Computed values

[DD-RSH-CAM] alpha-CO (space group P213), -3.6% uniaxial strain along [001], other dimensions held (remark: doubtful: the cells may differ in a second way, such as a distortion that only some of them made, so their differences needn't come from the stated change): calculated minimum direct energy gap = 12.62 eV
[DFT-LDA] trigonal AgH6IrLi2 (space group P-3m1): elastic stiffness constant C44 = -0.52 GPa
[RPA@r2SCAN] rhombohedral AlAsSeZn (space group R3m) (remark: doubtful: it includes the strain energy of another functional's geometry): E_form = -0.8 eV per atom
[r2SCAN meta-GGA] hexagonal In3Ti5 (space group P63/mcm): E_form = -0.1 eV per atom
[HISS] monoclinic B2Ge2H12N2 (space group P21/c): electron effective mass m* = 0.69 mₑ
[r2SCAN meta-GGA] orthorhombic RuScTi (space group Pmmm): E_form = -0.4 eV per atom
[SCAN] LaTlInYSe4 (space group P2/m), on the lattice of LaTlInBiSe4: calculated minimum direct energy gap = 1.602 eV
[HSE06 hybrid DFT] tetragonal C3Hf3N2Nb2 (space group I4/mmm): DOS within ~0.2 eV of EF = 0.273 states/eV per atom
[r2SCAN meta-GGA] trigonal Al3As2InP2 (space group P3m1), -1% uniaxial strain along [11-20]: volume = 23 Å^3/atom
[DFT (PBEsol)] tetragonal As2CeRu2 (space group I4/mmm), +1% biaxial strain in the (001) plane (remark: doubtful): DOS within ~0.2 eV of EF = 1.884 states/eV per atom
[MS-PBEl] Zr3NbCN3 (space group P4/mmm): E_form = -1.4 eV per atom
[PBEsol+SOC] PuSi (space group Pm-3m): net spin moment = 2.4 Bohr magnetons per atom; vs expt.: PuSi (Pnma): saturation moment per atom 0.165 μB (saturation magnetisation)
[DFT (PBEsol)] Pt3Ag5 (space group R-3m): elastic stiffness constant C44 = 36.70 GPa, polycrystalline Poisson's ratio ν (Hill average) = 0.367, vL (polycrystal) = 4.075 km/s, polycrystalline shear wave velocity = 1.871 km/s, elastic Debye temperature θD = 250.0 K
[r2SCAN meta-GGA] Pt2Mo-type Ni2V, +1.5% shear strain between [010] and [100]: DOS within ~0.2 eV of EF = 0.819 states/eV per atom, ⟨vF⟩ = 3.620 10⁵ m/s, strain energy Es = 1.123 meV per atom, shear stress component = 2.159 GPa
[DFT (PBEsol)] rhombohedral Be2CdS2Se (space group R3m): min. optical phonon freq. at Γ (imag. as negative) = 56.59 cm^-1
[PBEsol+DMFT] ScNb4Fe5 (space group P4/mmm): largest screened d-shell local moment in the paramagnetic phase = 0.969 Bohr magnetons, highest instantaneous on-site magnetic moment of the d electrons = 1.910 Bohr magnetons, quasiparticle mass enhancement = 2.081
[DFT (PBEsol)] rhombohedral Ga2In5N7 (space group R3m) (remark: without LO-TO splitting): highest-frequency Γ mode without LO–TO splitting = 659 cm^-1
[r2SCAN+D3(BJ)] monoclinic C2O6P2Te2 (space group C2/c), at 6 GPa: mass density = 5.138 g/cm^3, average distance from each atom to its closest neighbor = 1.568 Å, ⟨d⟩ from the Te site to its 2 NNs = 2.198 Å
[r2SCAN meta-GGA] monoclinic As3SbSi2Zn2 (space group C2): shear modulus (VRH average) = 44.87 GPa, polycrystalline Young's modulus (Hill) = 111.3 GPa, polycrystalline Poisson's ratio ν (Hill average) = 0.240, vL (polycrystal) = 5.200 km/s, polycrystalline shear wave velocity = 3.041 km/s
[PBEsol+DMFT] orthorhombic GaNiTa (space group Cmcm), -3% biaxial strain in the (010) plane: largest screened d-shell local moment in the paramagnetic phase = 0.052 Bohr magnetons, highest instantaneous on-site magnetic moment of the d electrons = 1.012 Bohr magnetons, quasiparticle mass enhancement = 1.150
[vdW-DF] monoclinic O7Si2Ti2 (space group C2/m), +2.25% uniaxial strain along [010]: DOS within ~0.4 eV of EF = 0.458 states/eV per atom, spin polarization P close to the Fermi level = 93.39 %, largest atomic spin magnetic moment = 0.914 Bohr magnetons
[HSE06+D3] H2AlCl5 (space group P1): calculated minimum direct energy gap = 6.902 eV
[DFT-LDA] SrMoFeP2 (space group I-4m2), spins up-up-down: DOS within ~0.4 eV of EF = 0.800 states/eV per atom, spin polarization P close to the Fermi level = -7.40 %, largest atomic spin magnetic moment = 1.325 Bohr magnetons
[r2SCAN meta-GGA] monoclinic Al3Co4Ir4Rh (space group P2/m): E_form = -0.4 eV per atom